According to SG4, Sn3PbTe3Se (Amm2) has a volume per atom of 30.0 Å^3/atom.
According to HSE, MgZn2O3 (I-4m2) (at 15 GPa) has a calculated bandgap of 3.45 eV. When MgZn2O3 (alloy, P63mc) is measured, the band gap is 3.99 eV (film, optical transmission).
According to DFT-LDA, PtV3N (Pm-3m) has a K0 of 286 GPa.
According to HSE03, Sc2O2Se (P-3m1) has a calculated bandgap of 1.86 eV.
According to BLYP, SnIn2Rh2 (P-3m1) (ε_biax = +3% in the (0001) plane) has a density of states within about 0.2 eV of the Fermi energy of 0.712 states/eV per atom, an E(ε) − E(0) of 14.35 meV/atom and an average in-plane stress (tensile positive) of 3.606 GPa.
According to GGA-PBEsol, V2O (P-3m1) has a volume per atom of 10.2 Å^3/atom.
According to AM05, LiTiRhPb (F-43m) (+1% uniaxial strain along [001]) has an E(ε) − E(0) of 0.424 meV/atom and a uniaxial stress (tension positive) of 0.869 GPa.
According to GGA-PBEsol, PtNi (R-3m) (remark: without LO-TO splitting) has a highest Γ-point phonon frequency of 261 1/cm.
At the r²SCAN level, Mg4CdS4Se (R3m) shows an average electron effective mass of 0.25 m_e.
According to mBJ, Al2TeSe4 (I4/m) has a calculated direct gap Eg,dir of 2.191 eV.
According to MVS, AlNaSeS (C2) has an average electron effective mass of 0.30 m_e.
At the HSE level, TaSnZrSe4Te2 (Cm) shows an E_f of -0.78 eV/atom.
According to TPSS, CuRu2Mo3 (P4/mmm) (remark: doubtful: it includes the strain energy of another functional's geometry) has an E_f of 0.15 eV/atom.
According to GGA-PBEsol, Ti6CO2 (P-31m) (remark: doubtful) has a phonon-limited in-plane resistivity ρab at 300 K of 115.1 μΩ-cm, a phonon-induced electrical resistivity in the c direction at 300 K of 101.1 μΩ-cm, an electron-phonon coupling constant λ of 0.806 and an electron mean free path at 300 K of 1.498 nm.
According to GGA-PBEsol, Hf2TaC2N (I4mm) (remark: without LO-TO splitting) has a highest Γ-point phonon frequency of 634 1/cm.
According to HSE, chalcopyrite ZnSiN2 has an E_f of -0.87 eV/atom.
At the r2SCAN+rVV10 level, GeP (R3m) shows an E_f of -0.01 eV/atom. When GeP (C2/m) is measured, the formation enthalpy is -21 kJ/mol (298.15 K).
At the DFT-LDA level, Ir5Cr (Cmmm) shows a calculated bandgap of 0.00 eV.
At the HSE level, Al2InSc2N5 (I4mm) shows a cell parameter a of 3.108 Å, a c-axis lattice parameter of 21.73 Å, a volumetric mass density of 5.200 g/cm3 and a ⟨dNN⟩ of 2.098 Å.
According to rVV10, 3R-MoS2 (R3m) (-2% uniaxial strain parallel to [1-100]) has a lowest zone-centre optic mode frequency (negative when imaginary) of 270.3 1/cm.
At the r²SCAN level, AlSb3Nb4O16 (P1) (remark: doubtful: two programs disagree under PBEsol) shows a c-axis lattice parameter of 8.691 Å.
At the DFT-LDA level, Ni4YGe (Cmmm) shows a density of states within about 0.2 eV of the Fermi energy of 0.628 states/eV per atom.
At the SevenNet-0 (machine-learned potential) level, Nb6CN2 (P-31m) shows a C44 of 74.31 GPa, a Poisson's ratio (Hill) of 0.380, a polycrystalline P-wave velocity of 6.621 km s⁻¹, an aggregate shear-wave velocity VS of 2.914 km s⁻¹ and an elastic Debye temperature θD of 406.2 K.
According to r²SCAN, BiYO4 (C2/c) has a calculated direct gap Eg,dir of 1.337 eV.
At the PET-OMat-S (machine-learned potential) level, C49 TiSi2 (+3% uniaxial strain parallel to [001]) (remark: without LO-TO splitting) shows a highest Γ-point phonon frequency of 427 1/cm.
At the DFT-LDA level, CuTi3N2 (P63/mmc) shows a density of states within about 0.4 eV of the Fermi energy of 0.631 states/eV per atom.
According to r²SCAN, Ga2AgCaSi (Imm2) has a resistivity ρ at 300 K of 17.6 μΩ-cm.
At the DFT-LDA level, V2CPb (P63/mmc) shows a density of states within about 0.2 eV of the Fermi energy of 0.627 states/eV per atom.
According to GGA-PBEsol, Al3Ag2La (P6/mmm) has a density of states within about 0.2 eV of the Fermi energy of 0.296 states/eV per atom, a GH of 51.05 GPa, a Hill-averaged Young's modulus of 129.2 GPa, a C11 of 148.9 GPa, a C12 of 63.71 GPa and a C13 of 56.39 GPa.
At the HSE level, ZrNiF6 (Fm-3m) ((001) plane strained biaxially by +1.5%, remaining dimensions unchanged) shows a ⟨dNN⟩ of 2.012 Å, a shortest bond length from Zr to its first coordination sphere of 2.010 Å and a longest Zr bond length in the first coordination shell of 2.020 Å.
At the HISS level, HgLi2SiTe4 (I-42m) shows a volume per atom of 30.0 Å^3/atom.
According to rev-vdW-DF2, SrZn2MgGa (I4mm) has a density of states within about 0.2 eV of the Fermi energy of 0.494 states/eV per atom.